First-principles data

According to r2SCANh, a 2D form of SSeZr in Cm (1-layer-thick film) has a theoretical electronic band gap of 1.6 eV. In experiments on bulk SSeZr (alloy, P-3m1), the band gap is 1.32 eV (optical absorption).

According to DFT (PBEsol), the (100) surface of Ga5P2As3 in Imm2 (3.9 Å film) has a theoretical electronic band gap of 1.6 eV. In the lab, bulk GaAs0.6P0.4 (alloy, F-43m) shows a band gap of 1.91 eV (300 K).